Simulation summary

LuNb2Al4 (I4/mmm) was studied in OFR2 (remark: doubtful: it includes the strain energy of another functional's geometry), where its ΔE_f equals -0.43 eV atom⁻¹.
Mn3FePd4 (P2/m, No. 10) (+0.5% isotropic strain within the (001) plane) was studied in DFT (PBEsol), where its net magnetic moment μ equals 2.03 μB per atom.
Within mBJ, ordered Cd0.75Hg0.25Se0.5Te0.5 (Amm2, No. 38) is found to have an E_onset (α = 10 μm⁻¹) of 2.349 eV, an optical reflectance for 589 nm light of 23.52 %, a refractive index n (λ = 589 nm) of 2.845, a k at 589 nm of 0.312, a refractive index n (λ = 193 nm) of 1.943 and a k at 193 nm of 1.638.
C2I4O2Pt2 (C2/c, No. 15) (at a pressure of 4 GPa) was studied in r2SCAN+D3(BJ), where its volume equals 23.5 Å³/atom.
Within DFT (PBEsol), Mo2Rh3 (I4/mmm, No. 139) is found to have a density of 11.45 g cm⁻³, a mean NN distance of 2.627 Å, a lattice parameter along the a axis of 3.249 Å, a cell parameter along the c axis of 13.76 Å and a ⟨d_NN⟩ (Mo site, 14-fold coordination) of 2.852 Å.
AgCuAuSn (Pmmm, No. 47) was studied in rVV10, where its ΔE_f equals 0.04 eV atom⁻¹.
Within DFT (PBEsol), In7P3As3Sb (Imm2, No. 44) is found to have an elastic Debye temperature θ_D of 247.3 K.
Within hybrid DFT (HSE06), L10 CoPt (P4/mmm, No. 123) (+1% [001] uniaxial strain) is found to have a net magnetic moment μ of 1.25 μB per atom. Measurements on unstrained CoPt (P4/mmm) find a net moment of 1.2 μB/atom.